DFT results

tetragonal ordered Cs<sub>0.5</sub>Na<sub>0.5</sub>F (space group P4/mmm, no. 123) by LDA -> calculated minimum direct energy gap 3.929 eV
monoclinic Al<sub>3</sub>B<sub>5</sub>As<sub>8</sub> (space group Cm, no. 8), under biaxial strain of +2% in the (010) plane by PET-MAD-S 1.6 (machine-learned potential) -> E<sub>strain</sub> 8.852 meV per atom, average in-plane normal stress (+ tensile, − compressive) 3.863 GPa
SnZn2O3 (space group P63mc) by HSE06@PBE -> calculated minimum direct energy gap 1.404 eV
trigonal ordered ZnSe<sub>0.5</sub>Te<sub>0.5</sub> (space group P3m1, no. 156) by r²SCAN -> hole effective mass (harmonic mean over directions) 0.280 m0
tetragonal ordered AlAs<sub>0.5</sub>Sb<sub>0.5</sub> (space group P-4m2, no. 115), under biaxial strain of -2% in the (001) plane by HSE06 -> calculated minimum direct energy gap 1.404 eV
NaCl-type RbBr, under biaxial strain of +3% in the (110) plane, other dimensions fixed by PBEsol -> lowest ω<sub>opt</sub>(Γ) (< 0 if imaginary) 68.22 cm⁻¹, average high-frequency dielectric constant 2.529, n<sub>avg</sub> (long-wavelength limit, mean over directions) 1.590 [expt.: unstrained RbBr (Fm-3m): refractive index = 1.553 (powder, at 589 nm, grain immersion in white light); unstrained RbBr (NaCl structure, Fm-3m): electronic permittivity = 2.33 (square of refractive index)]
tetragonal ordered Si<sub>0.5</sub>Ge<sub>0.5</sub>O<sub>2</sub> (space group P-42<sub>1</sub>m, no. 113) by PBE -> calculated band gap 2.63 eV
TaNbCN (space group Pmm2) by r²SCAN -> density of states within about 0.4 eV of the Fermi energy 0.488 states/eV per atom
LaVO3 (space group Pm-3m) by PBE (remark: doubtful) -> spin polarization near the Fermi level 25.75 %, largest single-site spin moment (m<sub>max</sub>) 0.454 μB [expt.: LaVO3 (phase not stated): ordered moment = 1.3 μB (for V, C-type antiferromagnetic phase, approximate)]
LiPt2S3 (space group R-3m) by PBEsol -> m<sub>e</sub>* 0.35 m0
rhombohedral Cd (space group R-3m, no. 166) by vdW-DF-cx (remark: doubtful: it relaxed to a cell whose proportions differ from the given one's by over 8%) -> density of states within about 0.2 eV of the Fermi energy 0.353 states/eV per atom, ⟨v<sub>F</sub>⟩ 14.80 10⁵ m/s, energy with respect to the hexagonal close-packed structure 4.55 meV per atom
rhombohedral HgZnSeTe (space group R3m, no. 160) by PBE (remark: without LO-TO splitting) -> highest Γ-point phonon frequency 204 cm⁻¹
monoclinic ZrTaNb<sub>4</sub>N<sub>6</sub> (space group C2/m, no. 12), under 7.5 GPa pressure by r²SCAN -> distance from niobium to the furthest atom in its first coordination sphere 2.351 Å, dilatation ΔV/V -2.333 %
hcp Co (space group P63/mmc), +1.6% biaxial strain in the (0001) plane, other dimensions held by WC -> density of states within about 0.2 eV of the Fermi energy 0.838 states/eV per atom, spin polarization near the Fermi level -63.54 %, largest single-site spin moment (m<sub>max</sub>) 1.622 μB [expt.: unstrained Co (P63/mmc): ordered moment = 1.71 μB (powder, for Co)]
orthorhombic ordered Sn<sub>0.25</sub>Si<sub>0.75</sub>O<sub>2</sub> (space group Cmmm, no. 65), ordered Cmm2 structure by SevenNet-l3i5 (machine-learned potential) -> V/N 9.1 Å³/atom
orthorhombic Ag<sub>3</sub>As (space group Pmm2, no. 25), under biaxial strain of +2% in the (001) plane by rev-vdW-DF2 -> density of states within about 0.2 eV of the Fermi energy 0.314 states/eV per atom, ⟨v<sub>F</sub>⟩ 7.014 10⁵ m/s, E<sub>strain</sub> 4.078 meV per atom, average in-plane normal stress (+ tensile, − compressive) 1.777 GPa
rhombohedral ordered Mg<sub>0.5</sub>Zn<sub>0.5</sub>O (space group R-3m, no. 166) by PBEsol -> V/N 9.5 Å³/atom
hexagonal ZrSSe (space group P6<sub>3</sub>mc, no. 186) by r2SCAN+rVV10 (remark: doubtful) -> density of states within about 0.2 eV of the Fermi energy 0.084 states/eV per atom
BSb, two-dimensional crystal by PBE -> lowest ω<sub>opt</sub>(Γ) (< 0 if imaginary) 98.36 cm⁻¹
ordered In<sub>2</sub>S<sub>0.5</sub>Se<sub>2.5</sub>, two-dimensional crystal by HSE06@PBE -> calculated band gap 1.04 eV
tetragonal LaBiAl<sub>2</sub>O<sub>6</sub> (space group P4<sub>2</sub>/mcm, no. 132) by PBE+D3 -> calculated minimum direct energy gap 3.031 eV
ScInGa2O6 (space group P-3m1), -3% biaxial strain in the (10-10) plane by GW (G₀W₀@PBE) -> calculated band gap 3.81 eV
trigonal Nb<sub>2</sub>Si<sub>3</sub>C<sub>3</sub>Sn<sub>2</sub> (space group P3m1, no. 156) by LDA (remark: doubtful: it includes the strain energy of another functional's geometry) -> heat of formation 0.43 eV/atom
monoclinic HfTiSn<sub>2</sub>S<sub>8</sub> (space group C2/m, no. 12) by r²SCAN (remark: doubtful) -> hole effective mass (harmonic mean over directions) 0.405 m0
HS (space group P63mc) by r2SCAN+rVV10 -> V/N 13.2 Å³/atom
orthorhombic HfSi<sub>2</sub> (space group Immm, no. 71) by PBE -> lowest ω<sub>opt</sub>(Γ) (< 0 if imaginary) 144.4 cm⁻¹
tetragonal Ba<sub>2</sub>TiSnO<sub>6</sub> (space group P4/mmm, no. 123) by PBEsol -> lowest ω<sub>opt</sub>(Γ) (< 0 if imaginary) -248.9 cm⁻¹, average high-frequency dielectric constant 5.511
Si3Ge5 (space group P-43m) by PBE -> heat of formation 0.02 eV/atom
cobalt pentlandite (Co<sub>9</sub>S<sub>8</sub>), -3% uniaxial deformation along [001], cell otherwise fixed by PBEsol -> density of states within about 0.4 eV of the Fermi energy 0.375 states/eV per atom, E<sub>strain</sub> 11.34 meV per atom, uniaxial normal stress (compression negative) -9.396 GPa
tetragonal ScTaO<sub>4</sub> (space group P-4m2, no. 115) by r²SCAN (remark: doubtful: it includes the strain energy of another functional's geometry) -> heat of formation -3.35 eV/atom
tetragonal Sr<sub>2</sub>HfTiO<sub>6</sub> (space group P4/mmm, no. 123), under 12 GPa pressure by PBE (remark: doubtful) -> hole effective mass (harmonic mean over directions) 1.165 m0
Ta (space group Im-3m) by PBE -> density of states within about 0.2 eV of the Fermi energy 1.353 states/eV per atom, ⟨v<sub>F</sub>⟩ 5.859 10⁵ m/s